First-principles data

crystal & symmetry & functional & remark & result & experimental value \\
\hline
Mg2MnAl3 & Cmcm, #63 & r2SCAN meta-GGA & - & mean atoms-in-molecules (AIM) basin volume for Mg 6.6 Å^3; mean atoms-in-molecules (AIM) basin volume for Mn 23.1 Å^3; mean atoms-in-molecules (AIM) basin volume for Al 22.3 Å^3 & - \\
La2RuIn & Amm2, #38 & r2SCAN meta-GGA & - & color coordinate L* 80; CIE 1976 a* coordinate -2; CIE 1976 b* coordinate 3; chroma (C*_ab) 3 & - \\
C8H20F6N4O6PRh2 & P-1 & HSE06 hybrid DFT & - & calculated band gap 1.67 eV & - \\
LaU2O7 & P2_1/m, #11 & r²SCAN+U & - & valence band effective density of states N_v at 300 K 1.1e+20 cm^-3; energy separation to the next valence band of the same spin 0.03 eV; energy separation between the spin-up and spin-down valence-band maxima 1.30 eV & - \\
Sr2MgCl6 & P2_1/c, #14 & r²SCAN+rVV10 & - & n-type DOS effective mass 0.39 m_0; effective conduction band density of states (300 K) 6.1e+18 cm^-3; energy separation to the next conduction band 0.63 eV; m_h 2.5 m_0; density of states effective mass of holes 2.8 m_0; valence band effective density of states N_v at 300 K 1.2e+20 cm^-3 & - \\
Ca2Pd5InGe2 & P4/mbm & r2SCAN meta-GGA & - & volume per atom 18.4 Å^3/atom & - \\
KCe2NbO6 & C2/m, #12 & r²SCAN+U & - & 3p-projected electron count per K site in the occupied bands 5.9; K 3p-band center vs. VBM (occupied states) -14.85 eV; 5d-projected electron count per Ce site in the occupied bands 1.1; Ce 5d-band center vs. VBM (occupied states) -5.05 eV; 4f-projected electron count per Ce site in the occupied bands 1.2; Ce 4f-band center vs. VBM (occupied states) -0.51 eV & - \\
RbFeU2S4 & Cmcm, #63 & r2SCAN meta-GGA & - & volume magnetization μ_0M 0.18 T; spin polarization of the density of states at the Fermi level 94 % & - \\
Sc2MgCo9 & R-3m, #166 & r2SCAN meta-GGA & - & electric field gradient (EFG) V_zz at scandium nuclei 1.11 ×10²¹ V/m²; Sc quadrupolar asymmetry parameter η_Q 0.00; magnitude of the Sc quadrupole coupling constant 5.89 MHz; highest-frequency Sc NQR line 1.26 MHz; electric field gradient (EFG) V_zz at magnesium nuclei 1.18 ×10²¹ V/m²; Mg quadrupolar asymmetry parameter η_Q 0.00 & - \\
Zr2CoNiSb2 & I-42d & r2SCAN meta-GGA & metallic, and in good metals electrons carry most of the heat & bulk/shear modulus ratio 1.84; longitudinal speed of sound 5.49 km s⁻¹; v_t 3.08 km s⁻¹; average speed of sound 3.43 km s⁻¹; characteristic Debye temperature Θ 384 K; amorphous limit of the lattice thermal conductivity 0.92 W/m-K & - \\
Mg2ZnGa & P2_1/m, #11 & r2SCAN meta-GGA & - & calculated band gap 0.00 eV & - \\
Ta2Nb3Mo4 & P-3m1, #164 & r2SCAN meta-GGA & - & abs. cross section per particle volume (small sphere in water, 400–700 nm) 11 μm²/μm³; abs. cross section per particle volume (small sphere in water, 700–1350 nm) 4.2 μm²/μm³ & - \\
SrFeO3 & C2/m, #12 & r²SCAN+U & - & volume magnetization μ_0M 0.066 T; spin polarization of the density of states at the Fermi level 98 % & SrFeO3 (Pm-3m): saturation moment per atom = 0.7 μB (in a saturating field, 4 K, pulsed-field magnetization along [111]) \\
Sc2Ni4ZnGe3 & P-4m2 & r2SCAN meta-GGA & - & slope of ln(magnetic moment) vs. ln(volume) 2.84; K 138 GPa & - \\
Tl2HfI2Cl4 & C2/m, #12 & r²SCAN+rVV10 & - & electron effective mass 2.00 m_0 & - \\
Cs2PbBe2Se4 & C2/m, #12 & r²SCAN+rVV10 shifted to the HSE06 gap & - & n (λ = 589 nm, E at 36° to c) 2.49; refractive index along the b axis at 589 nm 2.61; index of refraction at 16° to the a-axis for a wavelength of 589 nm 2.83 & - \\